Computed values

compound	space group	case	experimental value	method	remark	result
Mg$_2$InN (magnesium indium nitride)	P6$_3$/mmc	-	-	PET-MAD-S 1.6 (machine-learned potential)	-	ΔH$_f$ -0.62 eV/atom
CdHg$_2$ZnSTe$_3$	Amm2	-	-	GGA-PBEsol	-	modulus of rigidity (Hill average) 14.87 GPa; VRH-averaged elastic modulus E 40.18 GPa; maximum zone-centre phonon frequency ω$_{max}$ of the modelled cell 222.9 cm^-1; ΔE$_{mix}$ vs. Amm2 Cd$_3$ZnSTe$_3$ and Amm2 Hg$_3$ZnSTe$_3$ 8.697 meV/atom; Poisson's ratio ν$_H$ in the Hill approximation 0.351; polycrystalline longitudinal elastic wave velocity v$_l$ 3.084 km/s
Fr$_2$Li$_3$I$_2$Br$_3$	C2/m	-	-	PET-MAD-S 1.6+D3(BJ) (machine-learned potential)	-	θ$_D$ from elastic constants 136.0 K
Ag$_3$NbS$_3$Se	R3m	-	-	r²SCAN	-	density 4.358 g/cm3; mean NN distance 2.424 Å; a-axis lattice constant 8.709 Å; unit-cell parameter c 10.30 Å; avg. NN distance at the Nb site (4 neighbors) 2.373 Å
cotunnite (PbCl2)	Pnma	-	volume 25.91 Å³/atom (diffraction)	GGA-PBEsol	-	V/N 25.5 A^3/atom
L12-ordered Au$_3$Cu	-	+1% equibiaxial strain in (110)	-	LDA	doubtful: the k-mesh, or the interpolation on it, may be too coarse	DOS near E$_F$ (about ±0.2 eV) 0.302 states/eV per atom; ⟨v$_F$⟩ 8.300 10⁵ m/s
Ti3Mn2Fe	P4/mmm	-3% biaxial strain in the (001) plane	-	GGA-PBEsol	-	V/N 12.1 A^3/atom
SbGeSi$_6$	R3	-	-	r²SCAN	-	DOS near E$_F$ (about ±0.2 eV) 0.318 states/eV per atom